{"formula": "Ne", "sg": "Fm-3m", "case": "at 4.5 GPa", "xc": "DFT-LDA", "remark": "doubtful", "hole eff. mass (directional harmonic avg.) [m_0]": 3.454}
{"formula": "Ag₂CuAu₉", "sg": "C2/m", "case": "(100) biaxial strain, ε = +1.5%", "xc": "r2SCAN meta-GGA", "lattice constant a [Å]": 13.79, "b [Å]": 5.902, "lattice parameter c [Å]": 5.084, "density ρ [g cm⁻³]": 16.47, "average nearest-neighbor distance [Å]": 2.820, "shortest bond length from Ag to its first coordination sphere [Å]": 2.869}
{"formula": "Fe₃Al₂", "sg": "Fdd2", "case": "(010) biaxial strain, ε = -0.8%", "xc": "DFT (PBEsol)", "atomic volume [A^3/atom]": 11.9}
{"formula": "Pd₈Sn₃", "sg": "C2/m", "case": "uniaxial strain ∥ [100]: +1.5%", "xc": "r2SCAN meta-GGA", "strain energy E_s [meV/atom]": 0.679, "stress along the uniaxial loading direction (positive for tension) [GPa]": 1.037}
{"formula": "LaCu₄Sn₂", "sg": "I4/mcm", "xc": "HISS", "theoretical bandgap energy [eV]": 0.00}
{"formula": "Ti₃Fe₄Ga", "sg": "P4/mmm", "case": "(001) biaxial strain, ε = +3%", "xc": "DFT (PBEsol)", "atomic volume [A^3/atom]": 12.7}
{"formula": "Cs2InBiI6", "sg": "Fm-3m", "xc": "r2SCAN meta-GGA", "theoretical bandgap energy [eV]": 0.53}
{"formula": "FeCoNi₆", "sg": "Cmcm", "case": "(010) biaxial strain, ε = +0.5%", "xc": "HSE06 hybrid DFT", "magnetization M [μB per atom]": 1.19}
{"formula": "Cs₂PuO₂Cl₄", "sg": "C2/m", "xc": "DFT (PBEsol)", "atomic volume [A^3/atom]": 28.3, "expt.": "volume 28.58 Å³/atom (100 K, diffraction)"}
{"formula": "Ni₂AuAgSn₄", "sg": "P2/m", "xc": "PET-OMat-S (machine-learned potential)", "Hill-averaged shear modulus G_H [GPa]": 32.41, "Hill Young's modulus E_H [GPa]": 85.78, "ν_H": 0.324, "longitudinal acoustic velocity (polycrystalline average) [km s⁻¹]": 3.677, "polycrystalline transverse sound velocity [km s⁻¹]": 1.878, "elastic Debye temperature θ_D [K]": 229.8}
{"formula": "ZrAgF₆", "sg": "Fm3̄m", "xc": "r2SCAN-L", "electronic DOS in a window of about ±0.2 eV centered on the Fermi energy [states/eV per atom]": 0.746}
{"formula": "MoCu₂B₄", "sg": "Immm", "case": "uniaxial strain ∥ [010]: +1.5%", "xc": "PET-OMat-S (machine-learned potential)", "strain energy E_s [meV/atom]": 1.506, "stress along the uniaxial loading direction (positive for tension) [GPa]": 3.553}
{"formula": "CCl₄", "sg": "I4̄2m", "xc": "rVV10", "hole eff. mass (directional harmonic avg.) [m_0]": 1.899, "median optical transition energy [eV]": 10.03}
{"formula": "MgZr₂Pt₉", "sg": "P4/mmm", "case": "(110) biaxial strain, ε = -1%", "xc": "PET-MAD-S 1.6 (machine-learned potential)", "atomic volume [A^3/atom]": 15.8}
{"formula": "NpN", "sg": "P63/mmc", "xc": "r2SCAN meta-GGA", "magnetization M [μB per atom]": 1.99, "expt.": "NpN (NaCl type, Fm-3m): saturation moment per atom 0.7 μB"}
{"formula": "USbSe", "sg": "P4/nmm", "xc": "DFT (PBEsol)", "ΔE_f [eV/atom]": -0.73}